First-principles data

According to PET-MAD-S 1.6 (machine-learned potential), the (11$\bar{2}$0) face of ZnCdTe$_2$ (P3m1, #156) (6.8 Å slab) has a surface energy γ of 0.28 J m-2.

According to GGA-PBE, a neutral Ga interstitial in In2GaN3 (P3m1) (36-atom cell, from the pure elements) has a formation enthalpy of 3.61 eV.

According to GGA-PBE, the point defect Sn$_\text{Ta}$ in Ta$_2$O$_5$ (Cmmm, #65) (1-in-8 replacement) has a calculated largest energy gap near the Fermi level of 2.390 eV and a calculated E$_{gap}$ (HOMO-LUMO) of 0.000 eV. Experiment gives undoped Ta2O5 (phase not stated) a band gap of 3.85 eV (crystalline).

According to DFT-LDA, the (010) face of Ga$_2$ZrScGe$_2$ (Amm2, #38) (9.7 Å slab) has a density of states within about 0.2 eV of the Fermi energy of 0.471 states/eV per atom.

At the PBE+D2 level, a 2D form of CdI2-type MgBr$_2$ (P$\bar{3}$m1, #164) (1 layer thick) (remark: doubtful: it includes the strain energy of another functional's geometry) shows a ΔH$_f$ of -1.64 eV per atom.

At the GGA-PBE level, MgPbSn2O6 (R3) shows a cell parameter a of 5.561 angstrom and a cell parameter along the c axis of 15.02 angstrom.

At the GGA-PBE level, Pd$_2$CuPAs (Pmm2, #25) shows a cell volume per atom of 18.2 Å³ per atom.

According to GGA-PBEsol, the (11$\bar{2}$0) face of CuPtCo (P3m1, #156) (6.6 Å slab) has an average distance from each atom to its closest neighbor of 2.433 angstrom, an extent of the slab's atomic coordinates along the surface normal of 5.301 angstrom and a shortest nearest-neighbor distance of 2.304 angstrom.

At the GGA-PBE level, the point defect Hf$_\text{Ta}$ (site 2 of 2) in Ta$_2$NbTi$_2$C$_5$ (R3m, #160) (doped with 16.7% hafnium) shows a density of states within about 0.4 eV of the Fermi energy of 0.285 states/eV per atom.

According to GGA-PBE, Fe$_2$CdSrBa$_2$O$_6$ (C2/m, #12) has a magnetic moment per atom of 0.56 μ_B/atom.

At the GGA-PBE level, the (111) surface of Cu2O (Pn-3m) (9.9 Å film) shows a surface energy γ of 0.74 J m-2.

According to GGA-PBE, a 2D form of Hf$_2$Te$_3$S$_3$ (biaxially strained in-plane by +1%) (remark: doubtful) has a work function Φ of 4.41 eV.

According to PBE+D4, zinc-blende HgSe has a cell volume per atom of 29.8 Å³ per atom. In experiments on it, the volume is 28.15 Å³/atom (diffraction).

At the MS2 level, the (010) face of AlGa$_2$As$_3$ (Imm2, #44) (12.1 Å slab) shows a conduction band minimum below the vacuum level of 4.23 eV.

At the GGA-PBE level, Al$_2$AgNi (R3m, #160) shows a cell volume per atom of 15.1 Å³ per atom.

According to PBE+D3(BJ), W$_4$As$_3$Te$_2$I$_3$ (Pm, #6) has a density of states within about 0.4 eV of the Fermi energy of 0.484 states/eV per atom.